formula	space group	system	method	remark	result	measured
palladium(II) selenide (PdSe)	P4$_2$/mbc	-	RPBE	-	lattice constant a 11.880 Å; lattice constant c 7.191 Å	a = 11.565, c = 6.998 Å (153 K, diffraction)
lorandite (TlAsS$_2$)	-	-	LAK	-	calculated band gap 2.21 eV	band gap 1.8 eV (lorandite)
europium hexaboride (EuB$_6$)	Pm$\bar{3}$m	-	revPBE	-	formation energy -0.47 eV per atom	-
monoclinic neodymium dititanate	P2$_1$	-	HSE06 hybrid DFT	-	electronic permittivity 4.66	-
CaPtO$_3$	Cmcm	-	r2SCAN meta-GGA	-	elastic constant C33 336 GPa; elastic constant C44 71.8 GPa; elastic constant C66 93.0 GPa	-
alpha-Zn3P2	P42/nmc	-	HSEsol	-	calculated least direct gap 1.09 eV	band gap 1.5 eV (tetragonal, direct)
alpha-silver gallium oxide	R$\bar{3}$m	-	HSE06 hybrid DFT	-	calculated band gap 2.03 eV	band gap 2.38 eV (α, delafossite)
tetragonal CsAuBr3 perovskite	I4/mmm	-	PBE+D3	-	volume 34.1 Å³ per atom	-
spinel FeV$_2$O$_4$	-	-	LAK	-	elastic constant C33 287 GPa; elastic constant C44 78.9 GPa; elastic constant C66 78.9 GPa	-
alpha-cesium chloride	Pm$\bar{3}$m	-	HSEsol	-	highest phonon at Γ with LO-TO splitting 159 cm⁻¹; LO phonon at Γ 159 cm⁻¹	zone-centre LO phonon 165 cm⁻¹ (CsCl type, infrared reflectivity oscillator fit)
Nd$_4$InSbS$_9$	P4$_3$2$_1$2	-	r2SCANh	-	formation energy -1.84 eV per atom	-
VMoO5	P4/n	-	revPBE+D3	D3 may have made this false	volume 13.3 Å³ per atom	volume 13.30 Å³/atom (diffraction)
CsDyCdSe$_3$	Cmcm	-	HSE06+D3	-	lattice constant a 4.186 Å; lattice constant b 15.535 Å; lattice constant c 10.933 Å	a = 4.242, b = 15.827, c = 11.083 Å (153 K, diffraction, on the paper's own axes)
Na$_3$WO$_4$Cl	P4/nmm	-	r2SCAN, corrected for spin-orbit coupling	-	calculated least direct gap 5.31 eV	-
rutile NiF2	P42/mnm	-	HSEsol	-	spin moment of Ni 1.75 μB	ordered moment 2 μB (rutile, for Ni)
Zn$_3$In$_2$S$_6$	P3m1	-	B3LYP	-	calculated least direct gap 0.68 eV	band gap 2.8 eV (optical absorption)
GdFeO3	Pnma	-	revPBE	-	electronic permittivity 10.3	-
AgGaTe2	I-42d	-	DFT (PBE)	-	volume 31.6 Å³ per atom	volume 29.51 Å³/atom (diffraction)
cubic perovskite rubidium cobalt fluoride	-	-	MS2	-	spin moment of Co 2.57 μB	RbCoF3 (phase not stated): ordered moment 3 μB (for Co, 4.2 K)
orthorhombic iodine	-	-	r2SCAN meta-GGA	-	lattice constant a 7.745 Å; lattice constant b 4.631 Å; lattice constant c 9.851 Å	a = 4.78, c = 9.77 Å (on the paper's own axes)
Re2O7	P212121	-	revPBE	it relaxed far from the starting structure	lattice constant a 5.826 Å; lattice constant b 13.781 Å; lattice constant c 18.724 Å	a = 5.448, b = 12.508, c = 15.196 Å (diffraction, on the paper's own axes)
GdC2	I4/mmm	-	BEEF-vdW	-	formation energy -0.25 eV per atom	formation enthalpy -25 kcal/mol (298 K)
alpha-V2O5	Pmmn	-	r2SCAN+rVV10	-	cohesive energy 5.94 eV per atom	cohesive energy 5.629 eV per atom (orthorhombic, atomization energy at 0 K)
boron carbide (B$_4$C)	Cm	using the r²SCAN-relaxed structure	DD-RSH-CAM	-	calculated least direct gap 4.37 eV	B4C (R-3m): band gap 2.09 eV (boron carbide, exact stoichiometry not stated; later revised value)